First-principles data

formula	space group	system	method	result	lab value
monoclinic AlO4V	P2/c, #13	-	HSE06	atomic volume 9.0 Å3/atom	-
rhombohedral CdMgS4Zn2	R3m, #160	-	PBEsol	effective mass of electrons 0.18 m₀	-
orthorhombic BaF4Ge	Amm2, #38	-	r2SCAN	minimum optical phonon frequency ω_min at the Γ point (imaginary modes negative) 59.40 cm-1; ⟨ε_∞⟩ 2.509; directionally averaged long-wavelength refractive index 1.584	-
alpha-cristobalite O2Si	-	under uniaxial strain of +3% in the [001] direction	PBEsol	atomic volume 15.4 Å3/atom	unstrained O2Si (P41212): volume 14.27 Å³/atom (diffraction)
L12 Co3Ta	-	+1.5% (001) biaxial strain	PBEsol	atomic volume 11.7 Å3/atom	unstrained Co3Ta (Pm-3m): volume 12.36 Å³/atom (diffraction)
orthorhombic B2Co2MnNi	Fmm2, #42	[001]–[100] shear strain: +2.25%	r2SCAN+rVV10	N(E) within ~0.2 eV of E_F 0.298 states/eV per atom; spin polarization near the Fermi level -27.29 %; maximum local spin moment 3.154 μ_B; strain-induced change in total energy 1.994 meV atom⁻¹; shear stress σ_s 3.173 GPa	-
tetragonal FGdO	P4/nmm, #129	-	r2SCAN	total magnetic moment per atom 2.33 μ_B/atom	-
SrIn2P2	R-3m	-	PET-OMAD-S (machine-learned potential)	elastic stiffness c44 37.67 GPa; isotropic Poisson ratio (VRH) 0.225; polycrystalline longitudinal elastic wave velocity v_l 4.565 km/s; polycrystalline transverse sound velocity 2.719 km/s; Debye temperature Θ_D from the average sound velocity 303.6 K	-
AlGa3TeSe2S	Pm	-	PET-MAD-S 1.6+D3(BJ) (machine-learned potential)	bulk modulus 32 GPa	-
cubic AuRuZn2	Fm-3m, #225	-	r2SCAN	electron-phonon coupling constant λ 0.102; mean free path of electrons at room temperature 25.61 nm	-
SrGa2	I41/amd	-	r2SCAN+D3(BJ)	theoretical E_g 0.00 eV	-
orthorhombic LuMgNO	Pmma, #51	-	MACE-MPA-0 (machine-learned potential)	Voigt–Reuss–Hill shear modulus 55.50 GPa; VRH-averaged elastic modulus E 145.5 GPa; isotropic Poisson ratio (VRH) 0.311; polycrystalline longitudinal elastic wave velocity v_l 5.397 km/s; polycrystalline transverse sound velocity 2.825 km/s; Debye temperature Θ_D from the average sound velocity 393.3 K	-
orthorhombic ordered Ge0.2Si0.8C	Imm2, #44	lattice parameters set to SnSi4C5 values	HSE06	theoretical E_g 2.25 eV	-
graphite (C)	P6_3/mmc, #194	under uniaxial strain of -1% in the [1-100] direction	r2SCAN+rVV10	mean lateral strain ε_lat 0.040 %	-
hexagonal B4HfTa	P6/mmm, #191	-	TM	atomic volume 9.4 Å3/atom	-
V2AuC	R3m	-	PBEsol	atomic volume 12.1 Å3/atom	-